Task: estimate the r²SCAN+rVV10 result for orthorhombic Cs2WO3Te in Cmc21.
Answer: bulk modulus 15 GPa

Q: What does DFT-PBE give for D022-TiGa3 in I4/mmm?
A: The bulk modulus is 100 GPa.

Task: estimate the DFT-PBE result for orthorhombic LaPd2Ga in Cmcm.
Answer: bulk modulus 90 GPa

Task: estimate the DFT-r2SCAN result for tetragonal RhTaO4 in I41md.
Answer: bulk modulus 249 GPa

Task: estimate the DFT-r2SCAN result for orthorhombic sodium metasilicate (Na2SiO3) in Cmc21.
Answer: bulk modulus 69 GPa

Task: estimate the DFT-PBE result for monoclinic Na4SiSe3S in P21.
Answer: bulk modulus 14 GPa

Q: What does r²SCAN+rVV10 give for monoclinic Ba3Sn3O8(OH)2 in Pm?
A: The bulk modulus is 123 GPa.

Q: What does DFT-r2SCAN give for triclinic KNaCrO4 in P-1 (spin polarization neglected)?
A: The bulk modulus is 24 GPa.

Task: estimate the DFT-r2SCAN result for orthorhombic europium thioaluminate (EuAl2S4) in Cccm.
Answer: bulk modulus 41 GPa

Q: What does DFT-PBE give for EuVN2 in R-3m?
A: The bulk modulus is 192 GPa.

Q: What does DFT-PBE give for cubic RuBe in Pm-3m?
A: The bulk modulus is 223 GPa.

Q: What does DFT-r2SCAN give for monoclinic Sr2ZnTeO6 in P21/c?
A: The bulk modulus is 139 GPa.

Task: estimate the DFT-r2SCAN result for orthorhombic ScNiSi3 in Cmmm.
Answer: bulk modulus 135 GPa

Task: estimate the DFT-r2SCAN result for rhombohedral UIrO6 in R-3.
Answer: bulk modulus 32 GPa

Q: What does DFT-r2SCAN give for hexagonal VCrB4 in P6/mmm?
A: The bulk modulus is 254 GPa.

Q: What does DFT-PBE give for rhombohedral Cr3C2N in R-3m?
A: The bulk modulus is 332 GPa.

Q: What does DFT-r2SCAN give for FeNiB2 in Amm2?
A: The bulk modulus is 262 GPa.

Q: What does DFT-PBE give for hexagonal Ti3B2S2 in P-6m2?
A: The bulk modulus is 179 GPa.

Q: What does DFT-r2SCAN give for C54-titanium disilicide?
A: The bulk modulus is 149 GPa.
In experiments on it, the bulk modulus is 148.9 GPa (single crystal, Hill average of Nakamura's measured elastic constants).

Task: estimate the DFT-r2SCAN result for hexagonal YMgCu in P-62m.
Answer: bulk modulus 63 GPa

Task: estimate the DFT-r2SCAN result for monoclinic CoNi3Zn2P2 in Pm.
Answer: bulk modulus 148 GPa

Task: estimate the DFT-r2SCAN result for hexagonal MgRh6Si4 in P-6m2.
Answer: bulk modulus 214 GPa

Q: What does r²SCAN+rVV10 give for zincblende cadmium oxide?
A: The bulk modulus is 111 GPa.
In the lab, CdO (Fm-3m) shows a bulk modulus of 140 GPa.

Task: estimate the r²SCAN+U result for ordered spinel lithium ferrite.
Answer: bulk modulus 173 GPa

Q: What does DFT-PBE give for orthorhombic CaIr2B2 in Fddd?
A: The bulk modulus is 176 GPa.

Q: What does r²SCAN+rVV10 give for tetragonal Cs2BaCl4 in I-42d?
A: The bulk modulus is 25 GPa.

Q: What does r²SCAN+rVV10 give for orthorhombic Na2HgSe2 in Ibam?
A: The bulk modulus is 26 GPa.

Q: What does DFT-r2SCAN give for orthorhombic Li5GeN3 in C2221?
A: The bulk modulus is 88 GPa.

Task: estimate the DFT-r2SCAN result for wurtzite-derived Mg2PN3.
Answer: bulk modulus 162 GPa

Task: estimate the DFT-PBE result for Hf2CoCu in Fm-3m.
Answer: bulk modulus 142 GPa

Task: estimate the r²SCAN+rVV10 result for hexagonal Cs2Nb3Re3Se6 in P-6.
Answer: bulk modulus 36 GPa

Task: estimate the DFT-r2SCAN result for tetragonal CsAg3O4 in P4/mmm.
Answer: bulk modulus 41 GPa